First-principles data

compound & space group & case & theory & result & observed \\
\hline
EuNiGe3 & I4mm & (100) surface, 4.3 Å film & HSE06 & calculated band gap 0.00 eV & bulk EuNiGe3 (I4mm): band gap 0 eV (metallic, no gap) \\
cubic Pd3Bi2S2 & I213, No. 199 & neutral bismuth self-interstitial (Bi_i), 28-atom cell & r²SCAN & density of states within about 0.4 eV of the Fermi level 0.337 states/eV per atom & - \\
trigonal AlSiO3 & P-31m, No. 162 & - & PBEsol & energy of formation -2.66 eV/atom & - \\
monoclinic PdGa3Sn & P21/m, No. 11 & (010)-oriented surface, 5.8 Å film & PET-MAD-S 1.6 (machine-learned potential) & surface energy 0.70 J/m2 & - \\
Hf3Sb & P1 & As substituting for Sb, 1 in 8 & PBEsol & substitution energy -0.94 eV & - \\
orthorhombic Sc2SbBi & Pbcm, No. 57 & - & optB88-vdW & density of states within about 0.4 eV of the Fermi level 0.289 states/eV per atom & - \\
rhombohedral ordered Ca2NCl0.5I0.5 & R-3m, No. 166 & arsenic substituting for nitrogen (AsN), 1 in 8 & PBEsol+D3 & calculated widest gap near the Fermi level 1.750 eV; calculated gap between filled and empty levels 1.750 eV & - \\
hexagonal ordered Zr3Ga0.5Al0.5 & P-6m2, No. 187 & neutral missing zirconium atom (VZr) (site 2 of 2), 24-atom cell, from the pure elements & PBEsol & defect formation energy 1.95 eV & - \\
trigonal KNaO & P3m1, No. 156 & - & PBEsol & density 2.166 g/cm³; mean distance to the nearest neighbour 2.402 Å; mean distance from Na to its 3 nearest neighbours 2.292 Å; mean distance from K to its 3 nearest neighbours 2.623 Å & - \\
stannite Cu2ZnSnSe4 & - & germanium substituting for selenium (GeSe), 1 in 16 & LDA & calculated gap between filled and empty levels 0.000 eV & - \\
rhombohedral Rh2Co3 & R-3m, No. 166 & (10-11)-oriented surface, 4.5 Å film & PBEsol & density of states within about 0.2 eV of the Fermi level 1.514 states/eV per atom; spin polarisation near the Fermi level -29.74 %; largest spin moment on one atom 1.921 μB & - \\
W3B2 & P4/mbm & (101) surface, 9.7 Å film & PBEsol & work function 4.33 eV & - \\
tetragonal TiMoC & I41md, No. 109 & (110)-oriented surface, 7.5 Å film & HSE06 & density of states within about 0.2 eV of the Fermi level 0.279 states/eV per atom & - \\
rhombohedral In2GaP3 & R3, No. 146 & neutral phosphorus antisite on the gallium site (PGa) (site 2 of 2), 24-atom cell & HLE17 & calculated widest gap near the Fermi level 0.432 eV; calculated gap between filled and empty levels 0.432 eV & - \\
hexagonal Y2Cu2Te & P-6m2, No. 187 & - & GAM & density of states within about 0.4 eV of the Fermi level 0.648 states/eV per atom & - \\
MgFeF4 & C2/c & (001) surface, 5.3 Å film & BEEF-vdW & ionization energy 4.87 eV & - \\